r²SCAN run on YCdGa [No. 186], P = 4 GPa finished: lattice constant a = 4.536 Å, lattice constant c = 7.169 Å, density = 7.046 g/cm³, mean distance to the nearest neighbour = 2.786 Å, mean distance from the Cd site to its 3 nearest neighbours = 2.682 Å
HSE run on LuCuO₂ [No. 166] finished: lattice constant a = 3.445 Å, lattice constant c = 17.13 Å, density = 7.652 g/cm³, mean distance to the nearest neighbour = 1.928 Å, mean distance from Cu to its 2 nearest neighbours = 1.824 Å
r²SCAN run on CdPbS2 [P4/mmm] finished: lattice constant a = 4.054 Å, lattice constant c = 5.729 Å, density = 6.766 g/cm³, mean distance to the nearest neighbour = 2.864 Å
r²SCAN run on CaGe [No. 63], under biaxial strain of -1.5% in the (001) plane finished: lattice constant a = 4.487 Å, lattice constant b = 10.61 Å, lattice constant c = 4.044 Å, density = 3.888 g/cm³, mean distance to the nearest neighbour = 2.821 Å, shortest distance from Ge to its first shell of neighbours = 2.583 Å; vs measured: CaGe (Cmcm): a = 4.57, b = 10.832, c = 3.998 Å (single crystal, 200 K, single-crystal X-ray diffraction, on the paper's own axes)